r²SCAN predicts that Ga4As3P (P-43m) has an E_f of -0.47 eV per atom.

the study of a defect (r2SCAN+rVV10, against HSE06's band edges) gives a H interstitial (H_i) in MgHg2Te3 (Cc, #9) an E_f(defect) at E_F = (E_V + E_C)/2 for the most favorable chemical potentials of 1.42 eV.

the study of doping limits (r2SCAN+rVV10, against HSE06's band edges) gives HgSb4Te7 (P-3m1) an n-type Fermi-level limit below E_C of 0.11 eV.

r2SCAN, against HSE06's band edges predicts that interstitial Al in post-perovskite MgGeO3 (Cmcm) has a depth of the defect's deepest level from the nearer band edge of 1.73 eV.

r²SCAN gives LiSrAgSiS4 (I-4, #82) a volume of 21.2 Å3/atom.

HSE06 gives ordered Mg0.5Cd0.5Se (P-4m2, #115) a computed min. direct gap of 2.45 eV and a computed electronic band gap E_g with SOC included of 2.32 eV.

r2SCAN+rVV10 gives SrNi4As2 (P42/mnm) a surface energy weighted by Wulff facet area fractions of 1.239 J m⁻², a surface area fraction of the dominant form on the equilibrium crystal shape of 56 %, a particle flatness (Wulff model) of 1, an elongation of the equilibrium morphology of 1.08, an ECS sphericity of 0.95 and a formation energy of a 5-nanometer particle of -0.312 eV per atom.

the study of adsorption in HSE06 (starting from r2SCAN's structures) predicts that the (211) surface of Cr2B (I4/mcm) has a hybrid-DFT (HSE06) adsorption energy for *H of -1.19 eV, a hybrid-DFT (HSE06) adsorption energy for *N of -2.15 eV and a ΔΔE_ads(H − N) from HSE06 hybrid DFT of 0.96 eV.

r2SCAN+rVV10 gives rubidium disulfide (P-62m, #189) a shear modulus G of 8 GPa and an E of 22 GPa.

r²SCAN predicts that Bi17In6SbO36(2 -1 0) (P1, #1) has a surface energy per unit area of 0.37 J m⁻².

r²SCAN gives RuZn8Si7Sb16(1 0 0) (I-4, #82) a surface energy per unit area of 0.65 J m⁻².

r2SCAN+rVV10 predicts that AgCd2GaSe4(1 1 -1) (Cm, #8) has a surface energy per unit area of 0.37 J m⁻².

r²SCAN gives Mg2AgAl (Fm-3m, #225) a volume of 18.6 Å3/atom.

r²SCAN predicts that Ir2Pd (Immm, #71) has a net spin moment of 0.00 μB per atom.

HSE06 predicts that TlFeO3 (Pnma, #62) has an E_f of -1.12 eV per atom.

r2SCAN+rVV10 predicts that AuSiP(11-20) (R3m, #160) (atoms: as cut) has an E_vac − E_VBM (semilocal DFT) of 5.85 eV and an electron affinity at the semilocal level of 4.80 eV.

r²SCAN gives Zn4BeS5 (I-4, #82) a volume of 18.4 Å3/atom.

r²SCAN predicts that the (011) surface of CoIr (Pmma) has a surface energy per unit area of 2.38 J m⁻².

r²SCAN predicts that BaWN3 (P2_1/c, #14) has a net spin moment of 0.00 μB per atom.

r²SCAN predicts that ScNi4Si (Cmmm, #65) has a net spin moment of 0.00 μB per atom.

r²SCAN predicts that LaPtSi2(0 0 1) (Cmcm, #63) has a surface energy per unit area of 1.23 J m⁻².

r²SCAN gives In2AsTe (P4/mmm, #123) a net spin moment of 0.00 μB per atom.

the study of doping limits (r2SCAN, against HSE06's band edges) predicts that zinc-blende ZnS (F-43m, #216) has a p-type doping limit above the VBM of -0.36 eV and an n-type Fermi-level limit below E_C of 0.12 eV.

r²SCAN predicts that V3MoO6 (R32, #155) has a shear modulus G of 61 GPa and an E of 168 GPa.

r²SCAN gives Zr4CN(0 0 1) (Imma, #74) a surface energy per unit area of 1.74 J m⁻².

r²SCAN predicts that Ir3Zn (R-3m) has a volume of 14.0 Å3/atom.

r²SCAN predicts that MgRhBi2 (P-3m1) has a net spin moment of 0.00 μB per atom.

r2SCAN+U predicts that LiVSi2O6 (C2/c, #15) has a volume of 10.4 Å3/atom. In the lab, it shows a volume of 10.33 Å³/atom (293 K, diffraction).

r2SCAN+rVV10 gives ordered AgInTe1.5Se0.5 (C2, #5) a compression modulus of 46 GPa.

r2SCAN+rVV10 predicts that RbDyCdSe3 (Cmcm, #63) has a volume of 29.3 Å3/atom.

r²SCAN gives Ga2GeS (I-42d) a volume of 22.1 Å3/atom.

r²SCAN gives an O interstitial (O_i) in Sm2TmSi2 (P4/mbm, #127) (remark: 4f moments left out) an interstitial oxygen binding energy of 6.18 eV, a ΔV on adding one O atom of -0.7 Å³ and a Δμ_tot of the cell upon incorporation of a single O atom of -0.29 Bohr magnetons.